First-principles data

[vdW-DF-cx] BaCuSeF in P4/nmm, No. 129: enthalpy of formation = -2.10 eV per atom
[B3LYP] grossular (Ca₃Al₂Si₃O₁₂): ε_∞ = 2.95
[optB88-vdW] zincochromite (zinc chromite): G_iso = 64.9 GPa, aggregate Young's modulus = 174 GPa, isotropic Poisson's ratio = 0.343, single-crystal elastic constant C11 = 256 GPa, single-crystal elastic constant C12 = 150 GPa, single-crystal elastic constant C13 = 150 GPa
[vdW-DF2] LuCoC2 in Amm2: net spin moment = 0.00 μB/atom
[PET-MAD (a learned potential that was trained on r2SCAN), at its own relaxed structure and not DFT's] In₂Te₃ (indium sesquitelluride) in Imm2, No. 44: average volume per atom = 36.9 Å³ per atom [experiment: In2Te3 (F-43m): volume 35.18 Å³/atom (diffraction)]
[HSEsol] cubic Laves phase NbCr₂: net spin moment = 0.05 μB/atom
[BEEF-vdW] cesium indium chloride (CsInCl₃) in I4/m, No. 87: average volume per atom = 35.2 Å³ per atom
[BLYP] orthorhombic OsB2 in Pmmn: cell length a = 2.931 Å, length of lattice vector b = 4.745 Å, unit cell dimension c = 4.132 Å [experiment: a = 4.686, b = 2.873, c = 4.078 Å (orthorhombic OsB2 type, 300 K, Pmmn setting, powder XRD, on the paper's own axes)]
[PBE0] Cu6Sn5 in C2/c: average volume per atom = 17.9 Å³ per atom [experiment: volume 17.78 Å³/atom (diffraction)]
[r2SCAN meta-GGA] cerussite (lead(II) carbonate) in Pnma, No. 62: enthalpy of formation = -1.49 eV per atom [experiment: formation enthalpy -699.1 kJ/mol (orthorhombic, 298 K)]
[r2SCAN+rVV10] pyrite-type manganese ditelluride: enthalpy of formation = -0.41 eV per atom [experiment: formation enthalpy -125.6 kJ/mol]
[HSE06 hybrid DFT] Tl3VS4 in I-43m, on the r2SCAN+rVV10 structure: computed direct gap E_g^dir = 2.73 eV [experiment: band gap 1.76 eV (cubic, photoconductivity)]